Compound	Space group	System	Functional	V/N [A^3/atom]	expt.
Sr2CuO2I2	I4/mmm	-	LDA	21.4	-
CSi₇	#38	+1.2% biaxial strain in the (100) plane	LDA	17.1	-
β-ThAs₂	-	-	PBEsol	23.3	volume 23.86 Å³/atom (diffraction)
Y6ScAlN8	C2/m	-1% biaxial strain in the (001) plane	PBEsol	13.0	-
wurtzite InP	#186	-2% biaxial strain in the (11-20) plane	Vashishta (force field)	25.3	unstrained InP (F-43m): volume 25.03 Å³/atom (diffraction)
AlB3N4	C2/m	-	vdW-DF2	10.9	-
SnPbGeSi3N8	Pm	-2% biaxial strain in the (001) plane	PET-MAD-S 1.6 (machine-learned potential)	12.3	-
Ag₂ClBr	#156	-	r²SCAN	28.7	-
HfZrO₄	#7	at 4.5 GPa	PBE	11.6	-
14H-SiC	-	at 2.5 GPa	Vashishta (force field)	10.2	SiC (P3m1) at ambient pressure: volume 10.35 Å³/atom (diffraction)
CdMgO₂	#129	-	rev-vdW-DF2	13.5	-
BiSbTe₃	#8	-	PBE+D3(BJ)	32.6	-